First-principles data

When triclinic C4H6Cl10Ge4 (P-1, No. 2) is calculated with RS-DDH, the theoretical smallest direct gap is 6.986 eV.
When Ge5Si3C6 (Cm) (+2% biaxial strain in the (001) plane) is calculated with PBEsol, the theoretical band gap is 0.00 eV.
We ran PET-OMat-S (machine-learned potential) on tetragonal RuCu3Ni5 (I-4m2, No. 119) and found that its formation energy is 0.62 eV/atom.
Measurements on C14H10Br4FeS9 (P-1) find a volume of 16.32 Å³/atom (296 K, diffraction). When triclinic C14H10Br4FeS9 (P-1, No. 2) is calculated with BEEF-vdW, the volume is 18.2 Å³/atom.
We ran TASK on cubic KVBr6 (F-43m, No. 216) (remark: doubtful) and found that its mean electron effective mass is 2.25 m_e.
We ran PET-MAD-S 1.6 (machine-learned potential) on CuTaF6 (P42/mcm) and found that its bulk modulus is 55 GPa.
When hexagonal La3IrNi2Pb3 (P-62m, No. 189) (-1.5% biaxial strain in the (0001) plane) is calculated with PBEsol+DMFT, the largest lasting moment of a d shell in the paramagnet is 0.062 μB, the largest instantaneous moment of a d shell is 1.000 μB and the mass enhancement of the quasiparticles is 1.108.
We ran LDA on GaBiTe2 (P-1) (remark: doubtful: it includes the strain energy of another functional's geometry) and found that its formation energy is -0.09 eV/atom.
When orthorhombic ordered Sb2Se0.5Te2.5 (Imm2, No. 44) is calculated with PBEsol, the lattice constant a is 4.327 Å, the lattice constant b is 6.184 Å, the lattice constant c is 22.23 Å, the density is 6.723 g/cm³ and the mean distance to the nearest neighbour is 3.017 Å.
We ran LDA on CoPtSi (P63/mmc) and found that its volume is 11.9 Å³/atom.
When monoclinic ordered Sr0.75Ca0.25MgO2 (Pm, No. 6) is calculated with PBEsol, the mean electron effective mass is 0.36 m_e.
When orthorhombic Mo3ReS6Te2 (Imm2, No. 44) (+0.75% biaxial strain in the (010) plane) is calculated with r2SCAN+D3(BJ), the longest distance from Re to its first shell of neighbours is 2.409 Å and the strain normal to the (010) plane is -0.438 %.
We ran PBEsol on monoclinic Ga2Al4P5As (Cm, No. 8) and found that its hole mass (harmonic mean over directions) is 0.307 m_e.
We ran r2SCAN+rVV10 on Zr2TaTe6 (C2/m) and found that its lattice constant a is 15.21 Å, its lattice constant b is 3.879 Å, its lattice constant c is 9.572 Å, its density is 7.022 g/cm³, its mean distance to the nearest neighbour is 2.852 Å and its β of the conventional cell is 109.0 °.
In the lab, C26H18Se2 (P-1) shows a = 10.598, b = 11.575, c = 9.947 Å (single crystal, 292.2 K, single-crystal X-ray diffraction, on the paper's own axes). We ran r2SCAN+D3(BJ) on triclinic C26H18Se2 (P-1, No. 2) (at 1 GPa) and found that its lattice constant a is 9.706 Å, its lattice constant b is 10.12 Å, its lattice constant c is 10.69 Å, its density is 1.822 g/cm³, its mean distance to the nearest neighbour is 1.171 Å and its shortest distance from Se to its first shell of neighbours is 1.908 Å.
We ran PBEsol on FeCo3Al2 (P4/mmm) (+1% uniaxial strain along [001]) and found that its net magnetic moment is 0.85 μB/atom.